DFT results

Calculations on Fe2CoPd (space group P-6m2) with PBEsol yield a formation energy of 0.1 eV per atom.
With PBE0@PBE, we obtain for Ga$_2$AlBN$_4$ (space group Pm, #6) a calculated band gap of 4.5 eV.
Experimentally, unstrained BN (F-43m) has a highest zone-centre phonon of 1054 cm⁻¹. With non-SCC DFTB (tight binding), we obtain for zinc blende BN (+1.2% uniaxial strain parallel to [110]) (remark: without LO-TO splitting) a highest zone-center phonon of 878 cm⁻¹.
With LDA (VWN), we obtain for Cu$_9$In$_2$Sn (space group P$\bar{3}$m1, #164) a density of states within about 0.4 eV of the Fermi level of 0.281 states/eV per atom.
With PBE+D3(BJ), we obtain for 2H-WSe2 (space group P63/mmc) (+0.5% biaxial strain in the (0001) plane) an energy relative to the unstrained cell of 0.667 meV/atom and a mean in-plane stress, positive in tension of 1.143 GPa.
Calculations on MoSi2-type Cr$_2$Al (+2% strain along the [110] axis, no transverse cell relaxation) with LDA (VWN) yield a density of states within about 0.2 eV of the Fermi level of 0.892 states/eV per atom and a mean Fermi velocity of 2.593 10⁵ m/s.
Calculations on BaPbZrNbO$_6$ (space group F$\bar{4}$3m, #216) with PBEsol yield a density of 7.500 g/cm³, a mean distance to the nearest neighbour of 2.197 Å, a lattice constant a of 8.209 Å and a mean distance from the Pb site to its 12 nearest neighbours of 2.903 Å.
In experiments on unstrained SiC (6H, P63mc), the band gap is 3.02 eV (298 K). Calculations on 6H-SiC (under biaxial strain of +1.5% in the (0001) plane) with GW (G₀W₀@PBE) yield a calculated band gap of 2.8 eV.
With rSCAN, we obtain for HfFeH$_2$ (space group Cmmm, #65) (remark: doubtful) a calculated band gap of 0.0 eV.
Calculations on AuCuSnBi (space group P2/m) (-0.8% uniaxial strain along [010]) with PBE yield a longest distance from Au to its first shell of neighbours of 2.963 Å.
Calculations on Zr2CoCu (space group Pm) with EAM (force field) (remark: doubtful: it relaxed to a cell whose proportions differ from the given one's by over 8%) yield a volume of 16 Å³ per atom.
Calculations on NiPd (space group P$\bar{3}$m1, #164) (-0.5% uniaxial strain parallel to [11$\bar{2}$0]) with EAM (force field) yield a volume of 13 Å³ per atom.